GGA-PBEsol predicts that SnSr2O4 (P42/ncm) has a strong-absorption onset (α = 10 μm⁻¹) of 4.045 eV, a power reflection coefficient at 589 nm of 12.57 %, an optical constant n at 589 nm of 2.098, a 589 nm extinction coefficient of 0.000, an optical constant n at 193 nm of 2.291 and a 193 nm extinction coefficient of 0.936. DFT-LDA gives CuPd5 (Cmmm) ((001) biaxial strain, ε = +0.75%) an electronic DOS in a window of about ±0.2 eV centered on the Fermi energy of 1.409 states/eV per atom. r2SCAN+D3(BJ) gives C10H8I2F2N2Pt (P-1) (at a pressure of 0.5 GPa) a calculated Eg^dir of 2.217 eV. PET-OMAD-S (machine-learned potential) gives Sr2Bi2O2Se3 (C2/m) (at 2 GPa) a volume of 22.9 Å^3/atom. As measured, Sr2Bi2O2Se3 (P21/c) at ambient pressure has a volume of 24.33 Å³/atom (295 K, diffraction). r2SCAN+SOC predicts that NiUSb2 (P4/nmm) (remark: not the ground state) has a magnetization M of 0.47 μB per atom. PBEsol+D3(BJ) predicts that C4H6N6Se3 (C2/c) has a hole effective mass mh* harmonically averaged over directions of 1.897 m_e. GGA-PBEsol predicts that FeCuCaGe2 (I-4m2) ((001) biaxial strain, ε = +1.2%) (remark: not the ground state) has a lattice constant a of 4.104 Å, a lattice parameter c of 10.12 Å, a density of 5.939 g/cm3, a mean nearest-neighbor separation of 2.554 Å, a shortest Ca–X distance (X in the first shell) of 3.174 Å and a first-shell Ca bond distance (max.) of 3.257 Å. r²SCAN gives RuTi2 (P-3m1) a magnetization M of 0.42 μB per atom. r²SCAN gives Co2Si (Fm-3m) a magnetization M of 0.31 μB per atom. PBE0 predicts that Zn4CoY (F-43m) (at a pressure of 10 GPa) has a calculated VBM–CBM gap of 0.72 eV. rVV10 predicts that C16H12N8Te2 (P-1) (remark: doubtful) has a hole effective mass mh* harmonically averaged over directions of 3.520 m_e. GGA-PBEsol gives Co2Fe3Cr2 (Cm) a magnetization M of 1.05 μB per atom. GGA-PBEsol predicts that MgCdGe (F-43m) (remark: without LO-TO splitting) has an ω_max(Γ) of 207 cm-1. vdW-DF2 predicts that CoMn5 (Amm2) has a volume of 11.2 Å^3/atom. GGA-PBEsol gives KReBr6 (R-3) a magnetization M of 0.25 μB per atom. SevenNet-0 (machine-learned potential) predicts that L12 Pt3Fe ((001) biaxial strain, ε = +0.8%) (remark: not the ground state) has a volume of 14.7 Å^3/atom. Experimentally, unstrained Pt3Fe (Pm-3m) has a volume of 14.42 Å³/atom (diffraction). GGA-PBEsol gives CaLa3Se4 (Cmmm) a bulk modulus K of 70 GPa. PET-MAD-S 1.6 (machine-learned potential) predicts that Y4Au3Sb (I4/mmm) has a wavenumber of the lowest-lying optical phonon at the Brillouin zone centre (negative if imaginary) of 28.19 cm-1. GGA-PBEsol gives Ga2Co2Sc (I4/mmm) an enthalpy of formation of -0.33 eV per atom. r2SCAN+D3(BJ) gives VTe3 (Cmcm) an enthalpy of formation of -0.23 eV per atom. GGA-PBEsol gives Ni5Pt7 (Pmm2) ((010) biaxial strain, ε = +1%) a first-shell Ni bond distance (max.) of 2.740 Å and an εzz (z normal to the (010) plane) of -0.881 %. OFR2 gives Pd2YP2 (P4/nmm) an electronic DOS in a window of about ±0.2 eV centered on the Fermi energy of 0.283 states/eV per atom. GGA-PBEsol gives Cs2H2SSe (P1) a volume of 31.0 Å^3/atom. r²SCAN predicts that Ga6N2P3As (P3m1) (shear strain of +1.5% between the [1-100] and [0001] directions) has a mean nearest-neighbor separation of 2.175 Å, a shortest P–X distance (X in the first shell) of 2.287 Å and a first-shell P bond distance (max.) of 2.353 Å. HSE gives RbBeAs (P63/mmc) a C33 of 73.29 GPa, a C44 of 18.57 GPa, a ν (Hill average) of 0.198, a longitudinal sound velocity vl (polycrystalline) of 4.625 km/s, a polycrystalline transverse sound velocity of 2.837 km/s and a Debye temperature ΘD from the average sound velocity of 321.5 K. GGA-PBEsol gives YMgNaI6 (P312) a static dielectric constant κ of 8.6. HSE gives NbBiO4 (Cmcm) a calculated VBM–CBM gap of 3.62 eV. In experiments on NbBiO4 (phase not stated), the band gap is 3.5 eV. GGA-PBEsol predicts that GaCo3Fe2 (P-3m1) ((0001) biaxial strain, ε = +1%) has a lattice constant a of 4.013 Å, a lattice parameter c of 9.702 Å, a density of 8.793 g/cm3, a mean nearest-neighbor separation of 2.406 Å, a shortest Co–X distance (X in the first shell) of 2.386 Å and a first-shell Co bond distance (max.) of 2.825 Å. GGA-PBEsol predicts that Al5GaP6 (P31m) (ε_[11-20] = -0.5%, uniaxial) has a static dielectric constant κ of 10.9. DFT-LDA predicts that gamma′-AlNi3 (Pm-3m) has an electronic DOS in a window of about ±0.2 eV centered on the Fermi energy of 1.054 states/eV per atom, an average Fermi velocity of 2.208 10⁵ m/s, a spin polarization P close to the Fermi level of -18.65 % and a maximum atom-resolved spin moment of 0.161 μB. When AlNi3 (Pm-3m) is measured, the ordered moment is 0.075 μB (cubic Cu3Au type (L1_2), for Ni, magnetisation). GGA-PBEsol predicts that ZnCuAgSiTe4 (I-4) (remark: without LO-TO splitting) has an ω_max(Γ) of 339 cm-1. vdW-DF2 gives RhNa3O4 (I4/mmm) (remark: doubtful: it includes the strain energy of another functional's geometry) an enthalpy of formation of -1.38 eV per atom.